Within PBEsol, CuAu-ordered GaP0.5As0.5 is found to have an incompressibility of 77 GPa.
Ca3PBi in Pmm2 was studied in r2SCAN+D3(BJ), where its volume equals 34.7 Å³/atom.
AuIn2 in I4/mmm was studied in RPBE (remark: doubtful: it includes the strain energy of another functional's geometry), where its E_f equals -0.07 eV per atom. As measured, AuIn2 (Fm-3m) has a formation enthalpy of -18 kcal/mol, or -0.26 eV/atom (298.15 K).
K2Zn3P2Br2 in Ima2 (under +1.5% shear between [001] and [100]) was studied in HSE06@PBE, where its calculated energy gap equals 2.95 eV.
Within PBE, ordered In0.5Al0.5MnSn in P4mm (ferromagnetic (001) sheets with alternating magnetization) is found to have a volume of 19.7 Å³/atom.
Within PBEsol, In2GaAlO6 in R3 is found to have a volume of 10.6 Å³/atom.
WP2 in Cmc2_1 (ε_biax = +2.4% in the (001) plane) was studied in PBE, where its volume equals 15.4 Å³/atom. As measured, unstrained WP2 (Cmc21) has a volume of 14.64 Å³/atom (diffraction).
AgSn in P-6m2 was studied in MACE-MPA-0 (machine-learned potential) (remark: without LO-TO splitting), where its top zone-centre optical mode equals 117 1/cm.
Within PBEsol, Pb3HfZrTiO9 in P3m1 (ε_biax = +1% in the (0001) plane) is found to have an orientationally averaged effective hole mass (harmonic average) of 0.689 m_0, an energy relative to the unstrained structure of 2.197 meV atom⁻¹ and an avg. in-plane stress (+ = tension) of 2.829 GPa.
Within PBE, Ta2Se5 in Cmmm (under 1 GPa) is found to have a volume of 28.3 Å³/atom.
Within PBE+D3, Ag2PbSnSe4 in I-4 (remark: doubtful: it includes the strain energy of another functional's geometry) is found to have an E_f of -0.27 eV per atom.
An ultrathin sheet of GaSb was studied in PBE+D3(BJ) (remark: doubtful), where its work function φ equals 4.90 eV.
zinc-blende AlP in F-43m (ε_biax = -1% in the (110) plane) was studied in PET-OMat-S (machine-learned potential), where its energy relative to the unstrained structure equals 2.180 meV atom⁻¹ and its avg. in-plane stress (+ = tension) equals -1.706 GPa.
ZrPdGe2Si2 in C2 was studied in PBE, where its density of states within about 0.2 eV of the Fermi energy equals 0.502 states/eV per atom.
Within LDA, Na2V3S6Te in P-62m is found to have a volume of 17.7 Å³/atom.
FeCoNi2 in R-3m (ε_biax = -1% in the (0001) plane) was studied in PBEsol, where its ε⊥ (normal to the (0001) plane) equals 0.499 %.